Na3BP2 (space group R-3c) was studied in r2SCAN+rVV10, where its calculated energy gap equals 2.12 eV.
BaLa2O4 (space group Fd-3m) was studied in HSE06, where its calculated energy gap equals 4.84 eV.
Within r²SCAN, BiPdBa2S (space group P6_3/mmc) is found to have a calculated energy gap of 0.00 eV.
Within r²SCAN, Rh3Te4 (space group C2/m) is found to have a calculated energy gap of 0.00 eV. Measurements on it find a band gap of 0 eV (Cr3S4 type, metallic, no gap).
Within DD-RSH-CAM with spin-orbit coupling, ordered GaPSe0.75S3.25 (space group P1) is found to have a calculated energy gap of 3.69 eV.
Zn2CaSi2 (space group I4/mmm) was studied in r²SCAN, where its calculated energy gap equals 0.00 eV.
Within HSE06, Zn4B6O13 (space group I-43m) is found to have a calculated energy gap of 5.52 eV. In experiments on Zn4B6O13 (I-43m), the band gap is 5.71 eV (UV cutoff edge in transmission).
Al5Pr3O12 (space group Ia-3d) was studied in r²SCAN (remark: 4f levels left out), where its calculated energy gap equals 4.13 eV.
YTeSe (space group Cmcm) was studied in r2SCAN+rVV10, where its calculated energy gap equals 0.00 eV.
AlLuLi2C2 (space group P3m1) was studied in r2SCAN+rVV10, where its calculated energy gap equals 0.00 eV.
LiBiC2O6 (space group Pmn2_1) was studied in DD-r2SCANH with spin-orbit coupling, where its calculated energy gap equals 5.21 eV.
Within r²SCAN, ZnNiLaSi2 (space group I-4m2) is found to have a calculated energy gap of 0.00 eV.